1. (1 1 0) ordered Hf<sub>0.8</sub>Zr<sub>0.2</sub>C surface (I4/mmm), 4.6 Å thick film: r2SCAN+SOC density of states within about 0.2 eV of the Fermi level 0.116 states/eV per atom
2. Cs<sub>2</sub>TlMnCl<sub>6</sub>, (110)-oriented film, film thickness ~8 Å, plane indexed on the ordered lattice: HSEsol (remark: doubtful: this k-mesh is coarse for a metal) ionization energy 6.82 eV
3. zinc-blende AlP, Br<sub>P</sub>, doped with 3.7% bromine: HISS calculated widest gap near the Fermi level 2.582 eV; vs observed: undoped AlP (F-43m): band gap = 2.5 eV
4. Ir<sub>3</sub>RhAl<sub>4</sub> (I4/mmm): PET-OMAD-S (machine-learned potential) lowest optical phonon at the zone centre (negative if imaginary) 111.9 cm⁻¹
5. Cd<sub>5</sub>ZnS<sub>4</sub>Te<sub>2</sub> (P3m1), Se<sub>Te</sub> (site 2 of 2), site fraction 1/8: HSE calculated widest gap near the Fermi level 0.752 eV, calculated gap between filled and empty levels 0.752 eV
6. HfGeO<sub>4</sub> (C2/c), N<sub>O</sub>, site fraction 1/16: r²SCAN substitution energy 4.82 eV
7. ZrSnS<sub>4</sub> (P2<sub>1</sub>/m), nanosheet, 1L: r2SCAN+D3(BJ) cleavage energy 0.31 J/m2
8. VPd<sub>3</sub> (P6<sub>3</sub>/mmc): GGA-PBEsol (remark: without LO-TO splitting) highest zone-center phonon frequency 246 cm-1
9. In6PAs3Sb2 (P-4m2), neutral As-on-Sb antisite, 24-atom cell: HSEsol calculated gap between filled and empty levels 0.066 eV
10. CsICl<sub>6</sub> (R-3m): GGA-PBEsol (remark: doubtful) mean electron effective mass 0.74 m_e
11. Zr3RuRh2 (P-3m1): rMS-RPBEl density of states within about 0.2 eV of the Fermi level 0.884 states/eV per atom
12. LaY<sub>4</sub> (R-3m), neutral La<sub>i</sub>, 35-atom supercell: r²SCAN largest shift of a host atom 0.537 Å
13. MgMnVP2O8F2 (P-1): revPBE0 largest spin moment on one atom 3.907 μB
14. Sr5Ga2Bi (I4/mcm), Sn substituting for Ga (site 2 of 2), 25% Sn: r²SCAN lattice constant a 8.595 Å, lattice constant c 15.79 Å, mean distance from the doped site to its nearest neighbour 2.895 Å, change in volume per atom 1.410 %
15. In4AlP3Sb2 (I-4m2): GGA-PBEsol formation energy -0.14 eV/atom
16. Si<sub>5</sub>C<sub>7</sub> (Pm), neutral V<sub>C</sub> (site 5 of 7), Si-rich limit, 24-atom supercell: MACE-MPA-0 (machine-learned potential) formation energy 1.12 eV